Q: What does PBE+D3(BJ) give for Ga4 S3 Se1 (Cm, monoclinic)?
A: The calculated electronic band gap is 1.23 eV.

Task: estimate the HSE06 result for a neutral Te vacancy defect in a sheet of GaTe (gallium telluride) (supercell size: 36 atoms).
Answer: calculated maximum gap around the Fermi energy 1.004 eV and calculated energy of the lowest unoccupied state relative to the highest occupied state 1.004 eV

Task: estimate the PET-MAD-S 1.6 (machine-learned potential) result for B1 Ga1 P2 (P-4m2, tetragonal).
Answer: mean atomic volume 15.6 A^3/atom

Q: What does PBE+D3(BJ) give for S1 Se1 W1 (P3m1, trigonal)?
A: The calculated electronic band gap is 0.45 eV.
As measured, S1 Se1 W1 (P3m1) has an optical gap of 1.9 eV (film, 1 layer, 0 K, photoluminescence).

Task: estimate the HSE06 result for the (111) surface of diamond-cubic Ge (Fd-3m) (13.3 Å film, hydrogen-capped).
Answer: ionisation energy 4.79 eV

Task: estimate the PBEsol result for a neutral Na vacancy defect (site 1 of 2) in Cl5 K1 Na4 (Immm, orthorhombic) (supercell size: 30 atoms).
Answer: mean outward displacement of first-shell atoms from the defect site 0.218 Å and max. displacement of host atoms 0.290 Å

Task: estimate the PBE+U result for the (111) surface of Cu2O (Pn-3m) (7.5 Å film).
Answer: ionisation energy 4.97 eV
When the (111) surface of Cu2O (Pn-3m) is measured, the ionisation energy is 5.78 eV ((111) face, 90 K, 6 eV laser photoemission).

Q: What does r2SCAN give for a Ga-for-Mg substitution in chalcopyrite magnesium silicon nitride (on 1 of 10 sublattice sites)?
A: The unit-cell parameter a is 4.547 Å, the c lattice constant is 8.131 Å, the average distance from the dopant site to its 4 nearest neighbors is 2.013 Å and the atomic volume change ΔΩ/Ω_0 is -0.327 %.

Task: estimate the PBEsol result for vacancy-ordered double perovskite cesium hexachlorostannate (Fm-3m, cubic).
Answer: mean electronic dielectric constant ε_∞ 2.976, long-wavelength index of refraction (isotropic average) 1.725 and extraordinary minus ordinary refractive index 0.000
As measured, it has a refractive index of 1.647 (at 589 nm).

Task: estimate the PBE result for Ag1 Cu1 In6 (110) (C2/m, monoclinic) (3.9 Å thick layer).
Answer: electronic density of states near the Fermi level (within about 0.2 eV) 0.495 states/eV per atom

Q: What does PBE+D2 give for ZrCl4 (P2/c) (remark: doubtful: it includes the strain energy of another functional's geometry)?
A: The heat of formation is -1.86 eV per atom.
When it is measured, the formation enthalpy is -231.9 kcal/mol, or -2.011 eV/atom (298 K).

Task: estimate the PBE result for the (010) surface of InGaAsSb (Pmm2) (15.4 Å film).
Answer: average nearest-neighbor distance ⟨d_NN⟩ 2.642 Å, height difference between the highest and lowest nuclei in the film 13.79 Å and min. internuclear distance 2.474 Å